formula & space group & method & remark & ω$_{max}$(Γ) [cm-1] & experiment \\
\hline
Ge1 Li1 Sb1 Te3 & P3m1 & r2SCAN+rVV10 & without LO-TO splitting & 227 & - \\
BiInMoO6 & Pca21 & r2SCAN & without LO-TO splitting & 914 & - \\
claudetite II (arsenic trioxide) & - & HSE06+D3 & without LO-TO splitting & 862 & highest zone-centre phonon = 814 cm⁻¹ (Raman) \\
LiCuCN2 & Cmme & r2SCAN & without LO-TO splitting & 2235 & - \\
Al2 O8 P1 V1 & P1 & r2SCAN & without LO-TO splitting & 1185 & - \\
Li1 Mg1 P1 S4 & I$\bar{4}$ & r2SCAN & without LO-TO splitting & 555 & - \\
O2 P1 & Cc & HSE06 & without LO-TO splitting & 1328 & - \\
Ag1 B1 Se4 Sn1 & I$\bar{4}$ & r2SCAN+rVV10 & without LO-TO splitting & 581 & - \\